Calculated properties

Task: estimate the DFT-PBEsol result for magnesium oxide (uniaxial [001] strain of -2%).
Answer: volume 9.3 A^3/atom
In experiments on unstrained MgO (Fm-3m), the volume is 9.34 Å³/atom (diffraction).

Q: What does DFT (LDA) give for Nb3Rh (space group Pm-3n)?
A: The volume is 16.3 A^3/atom.
Measurements on Nb3Rh (Pm-3n) find a volume of 16.73 Å³/atom (diffraction).

Task: estimate the SG4 result for orthorhombic CaNiC2 (space group Amm2, #38).
Answer: volume 12.2 A^3/atom

Q: What does DFT-r2SCAN give for tetragonal Ni2CuIn (space group P4/mmm, #123)?
A: The volume is 12.9 A^3/atom.

Task: estimate the DFT-HSE06 result for cubic TiPdNiSn (space group F-43m, #216).
Answer: volume 15.2 A^3/atom

Task: estimate the HSE06+D3(BJ) result for monoclinic AlGaTe3 (space group P21/m, #11).
Answer: volume 29.5 A^3/atom

Q: What does EAM (force field) give for tetragonal Ti3Cu4 (space group I4/mmm, #139) (under biaxial strain of -1% in the (001) plane) (remark: doubtful: it relaxed to a cell whose proportions differ from the given one's by over 8%)?
A: The volume is 14.4 A^3/atom.
When unstrained Ti3Cu4 (I4/mmm) is measured, the volume is 13.86 Å³/atom (diffraction).

Task: estimate the optB88-vdW result for Ta5Pt (space group C2/m) (+0.75% biaxial strain in the (100) plane).
Answer: volume 17.7 A^3/atom